Calculated properties

We ran r2SCAN+rVV10 on AgCd2GaSe4 in Cm and found that its bulk modulus B0 is 51 GPa.

When rhombohedral Ba2Hf7O16 in R-3 is calculated with DFT (r2SCAN), the cell volume per atom is 12.9 A^3/atom.

We ran r2SCAN+U on tetragonal FeGeSbO6 in P4_2nm and found that its heat of formation is -1.76 eV atom⁻¹.

When orthorhombic KSn3As3 in Pnma (temperature: 300, mass of: K, mass: 85.5) is calculated with Boltzmann equation in r2SCAN+rVV10, with K's mass set to 85.5, the Tr(κph)/3 at T = 300 K from the phonon Boltzmann equation at the r2SCAN level, with one atomic species assigned a different mass is 1.31 W m⁻¹ K⁻¹, the maximum directional κL at 300 K from the r2SCAN phonon Boltzmann transport equation with one element's mass modified is 2.86 W m⁻¹ K⁻¹, the lattice thermal conductivity along the least conductive direction at 300 K (BTE, r2SCAN, one element's atomic mass modified) is 0.36 W m⁻¹ K⁻¹, the ratio of κph along the most conductive direction to that along the least conductive at 300 K with one element assigned a different mass (Boltzmann transport, r²SCAN meta-GGA) is 7.98, the r2SCAN BTE isotope-pure κph at T = 300 K, averaged over directions, with one element assigned a different mass is 1.34 W m⁻¹ K⁻¹ and the mean fractional linewidth ⟨Γ/ω⟩ at T = 300 K from the phonon BTE (r2SCAN, one element assigned a different mass) is 1.32 %.

When AgAu4In in C2/m is calculated with DFT (r2SCAN), the heat of formation is -0.12 eV atom⁻¹.

We ran DFT (r2SCAN) on a rhombohedral Mn7F16(11-23) slab in R-3 and found that its valence band maximum below the vacuum level is 5.83 eV.

We ran hybrid DFT (HSE06) on monoclinic Sr3MoN4 in C2/c and found that its magnetic moment is 0.00 Bohr magnetons per atom.

When trigonal InSiS3 in P-31m is calculated with r2SCAN+rVV10, the highest principal lattice thermal conductivity (LTC) at 300 K from an r2SCAN phonon BTE calculation is 6.84 W m⁻¹ K⁻¹.

When BaSrZrNbO6 in F-43m is calculated with hybrid DFT (HSE06), the heat of formation is -3.11 eV atom⁻¹.

When the (001) surface of orthorhombic K2S3 (dipotassium trisulfide) in Cmc2_1 is calculated with DFT (r2SCAN), the γ_surf is 0.20 J m-2.

We ran r2SCAN, from the elastic constants on rhombohedral AgCrSe2 (silver chromium diselenide) in R3m and found that its polycrystalline longitudinal sound velocity is 4.11 km s⁻¹, its polycrystalline transverse sound velocity is 2.03 km s⁻¹ and its θD from the elastic constants Cij is 244 K. When it is measured, the longitudinal speed of sound is 3.65 km/s (at room temperature, by the ultrasonic pulse-echo method), the transverse speed of sound is 1.78 km/s (at room temperature, by the ultrasonic pulse-echo method) and the Debye temperature is 172 K (polycrystal, from elastic constants, from pulse-echo speeds of sound at room temperature).

We ran Boltzmann equation in the hybrid HSE06 on monoclinic Na2ZrTe3 in C2/m and found that its fractional contribution of the wave-like channel to κph at T = 300 K (BTE, HSE06 force constants) is 25.93 %, its ratio of maximum to minimum directional lattice thermal conductivity at 300 K from the Boltzmann transport equation with HSE06 is 1.64, its lattice contribution to the thermal conductivity at 300 K, minimized over direction (Boltzmann equation, HSE06 hybrid functional) is 0.53 W m⁻¹ K⁻¹, its mode-averaged relative phonon linewidth ⟨Γ/ω⟩ (HSE06 + BTE, 300 K) is 6.93 % and its HSE06 lattice thermal conductivity κ_lat at 300 K, averaged over x, y and z is 0.70 W m⁻¹ K⁻¹.

When orthorhombic Cu3GaTe4 in Pmn2_1 is calculated with r2SCAN+rVV10, the shear modulus is 16 GPa and the Young modulus is 44 GPa.

We ran r2SCAN, with a core hole on M'-yttrium orthotantalate in P2/c (element: O) and found that its mean O 1s BE (with core hole) is 527.91 eV and its largest O 1s core-level shift between any two sites is 0.34 eV.

When tetragonal MgHgCd2S4 in I-42m is calculated with r2SCAN+rVV10, the heat of formation is -0.85 eV atom⁻¹.

When Zn2TeS in Cm is calculated with AMSET without the carriers' screening of phonons (r2SCAN's bands fitted to HSE06's, with spin-orbit coupling), the AMSET-calculated hole mobility μh at 600 K is 21 cm2/V·s, the AMSET-calculated p-type power factor maximized over carrier concentration at 600 K is 11.1 μW/(cm K²), the S (AMSET, p = 10¹⁹ cm⁻³, T = 600 K) is 390 μV/K, the figure of merit zT at 600 K and optimal hole doping, using an assumed value of κl is 0.48, the second-best-axis μp at 600 K computed with AMSET is 7 cm2/V·s and the intrinsic hole–polar-phonon scattering rate at 600 K is 153.1 per ps.

We ran DFT (r2SCAN) on D022 niobium trialuminide in I4/mmm and found that its fraction of the positive contribution to thermal expansion canceled by modes with negative Grüneisen parameters at 300 K (r2SCAN) is 0.00 %, its mean linear thermal expansion coefficient at 300 K within the full quasi-harmonic approximation (r2SCAN) is 8.8 ppm/K and its thermal stress coefficient on Si (CTE from r2SCAN) is 1.92 MPa/K.

When cubic LiTi4O8 in F-43m is calculated with Meep, on r2SCAN, the polarization extinction ratio (PER) of the wire grid at 248 nm is 14.8 dB and the wire-grid transmission for the passed polarisation at 248 nm is 58 %.

When tetragonal ZrMo7 in P4/mmm is calculated with r2SCAN, from the optical spectrum, the plasma frequency ωp of the free electrons is 6.69 eV.

We ran r2SCANh on monoclinic Cu2InSe3 in Cc and found that its density is 5.79 g/cm³ and its formation energy with respect to competing phases is 14 meV atom⁻¹.

When Ba3Lu2O6 in P42/ncm is calculated with DFT (r2SCAN), the bulk modulus B0 is 95 GPa.

We ran DFT (r2SCAN) on orthorhombic ThCu2As2 in Pnma and found that its cell volume per atom is 18.8 A^3/atom.

We ran HSE06+D3 on trigonal AgSb4Te7 in P-3m1 and found that its heat of formation is -0.12 eV atom⁻¹.

When orthorhombic Hf2CuSi4 in Cmcm is calculated with r2SCAN+rVV10, the heat of formation is -0.55 eV atom⁻¹.

We ran r2SCAN+rVV10 on cubic Cs2BiHgI6 in Fm-3m and found that its a-axis plasma energy ħω_p is 2.47 eV, its ħω_p,b is 2.47 eV, its Drude plasma frequency for E ∥ c is 2.47 eV and its largest plasma energy ħω_p along any direction is 2.47 eV.

When a h-yttrium indate(21-30) slab is calculated with r2SCAN+rVV10, the γ_surf is 1.36 J m-2.

We ran Boltzmann equation in the hybrid HSE06 on triclinic Gd3CuO6 in P-1 (temperature: 300) and found that its mode-averaged relative phonon linewidth ⟨Γ/ω⟩ (HSE06 + BTE, 300 K) is 2.73 % and its fractional contribution of the wave-like channel to κph at T = 300 K (BTE, HSE06 force constants) is 14.01 %.

When a hexagonal ScMn6Ge6(20-21) slab in P6/mmm is calculated with DFT (r2SCAN), the γ_surf is 1.51 J m-2.

When TiB in Pnma is calculated with DFT (r2SCAN), the heat of formation is -0.90 eV atom⁻¹. As measured, it has a formation enthalpy of -160.25 kJ/mol (298 K).

When cubic Rb2TcBr6 in Fm-3m is calculated with DFT (r2SCAN), the absorption length at 30.4 nm (TDDFT) is 47.9 nm, the absorption length at 58.4 nm (TDDFT) is 10.4 nm, the TDDFT reflectance at 30.4 nm is 0.42 %, the TDDFT reflectance at 58.4 nm is 8.6 % and the optical penetration depth at 30.4 nm divided by that at 58.4 nm is 4.6.

We ran hybrid DFT (HSE06) on Cd4ZnS5 in R3m and found that its computed band-gap energy is 2.23 eV.

When triclinic Ag2CrF8 in P-1 is calculated with hybrid DFT (HSE06) (remark: relaxed again to an a axis 16% longer than its try's, with a line 84% as strong at 556 cm⁻¹), the ν (strongest IR line, HSE06) is 531 cm-1.